{"formula": "Cu2Ga2Se3Te", "sg": "C2, No. 5", "xc": "HSE06 hybrid DFT", "ΔE_f [eV/atom]": -0.57}
{"formula": "MoRh", "sg": "P4/mmm, No. 123", "xc": "r2SCAN meta-GGA", "ΔE_f [eV/atom]": -0.18}
{"formula": "Ga2C", "sg": "P63/mmc, No. 194", "xc": "TM", "ΔE_f [eV/atom]": 0.41}
{"formula": "HfTi3Ga2", "sg": "P-3m1, No. 164", "xc": "r2SCAN-L", "remark": "doubtful: it includes the strain energy of another functional's geometry", "ΔE_f [eV/atom]": -0.39}
{"formula": "CsCdP", "sg": "P-6m2, No. 187", "xc": "DFT (PBEsol)", "ΔE_f [eV/atom]": -0.33}
{"formula": "Zr2Pd4HgAu", "sg": "Cmmm, No. 65", "xc": "HSE06 hybrid DFT", "ΔE_f [eV/atom]": -0.78}
{"formula": "Mo2SSeTe2", "sg": "R3m, No. 160", "xc": "rev-vdW-DF2", "remark": "doubtful: it includes the strain energy of another functional's geometry", "ΔE_f [eV/atom]": -0.51}
{"formula": "Zr3Te2S2Se2", "sg": "Cm, No. 8", "xc": "r2SCAN+rVV10", "ΔE_f [eV/atom]": -1.49}
{"formula": "Pt3TeO2Se3", "sg": "Cm, No. 8", "xc": "DFT (PBEsol)", "remark": "doubtful: it includes the strain energy of another functional's geometry", "ΔE_f [eV/atom]": -0.33}
{"formula": "TiNi2Sn", "sg": "Fm-3m, No. 225", "xc": "r2SCAN+rVV10", "ΔE_f [eV/atom]": -0.46, "experimental value": "formation enthalpy = -187 kJ/mol (298 K, direct reaction calorimetry)"}
{"formula": "H2AlCoO4", "sg": "Cm, No. 8", "xc": "r2SCAN meta-GGA", "remark": "doubtful: it includes the strain energy of another functional's geometry", "ΔE_f [eV/atom]": -1.86}
{"formula": "TaMo3S4Se2Te2", "sg": "P3m1", "xc": "rVV10", "ΔE_f [eV/atom]": -0.69}
{"formula": "InGaNBi", "sg": "Pm, No. 6", "xc": "r2SCAN meta-GGA", "ΔE_f [eV/atom]": 0.00}
{"formula": "RbKTl2BrCl3", "sg": "Pm, No. 6", "xc": "r2SCAN meta-GGA", "ΔE_f [eV/atom]": -1.66}
{"formula": "Cs2GeCl5Br", "sg": "I4mm, No. 107", "xc": "vdW-DF2", "ΔE_f [eV/atom]": -1.58}
{"formula": "Na4AuIBrCl", "sg": "P2/m", "xc": "SevenNet-l3i5 (machine-learned potential)", "ΔE_f [eV/atom]": -1.23}
{"formula": "CdTlAsSe", "sg": "R3m, No. 160", "xc": "WC", "ΔE_f [eV/atom]": -0.18}
{"formula": "Sc2Ni3Pt", "sg": "R-3m, No. 166", "xc": "WC", "remark": "doubtful: it includes the strain energy of another functional's geometry", "ΔE_f [eV/atom]": -0.70}
{"formula": "Rb2SnCl6", "sg": "P-3m1", "xc": "DFT (PBEsol)", "ΔE_f [eV/atom]": -1.54, "experimental value": "Rb2SnCl6 (Fm-3m): formation enthalpy = -1529 kJ/mol, or -1.761 eV/atom (powder, 298 K, solution calorimetry)"}
{"formula": "Ag2Ni3Zn", "sg": "P4/mmm, No. 123", "xc": "r2SCAN meta-GGA", "ΔE_f [eV/atom]": 0.14}
{"formula": "CdHg4S5", "sg": "I-4, No. 82", "xc": "DFT (PBEsol)", "ΔE_f [eV/atom]": -0.29}
{"formula": "Rb2BaCd2O4", "sg": "C2/m", "xc": "HSE06 hybrid DFT", "ΔE_f [eV/atom]": -1.42}
{"formula": "MoSiB4", "sg": "P6/mmm, No. 191", "xc": "DFT (PBEsol)", "ΔE_f [eV/atom]": 0.08}
{"formula": "VCu7", "sg": "Fm-3m, No. 225", "xc": "r2SCAN meta-GGA", "ΔE_f [eV/atom]": 0.11}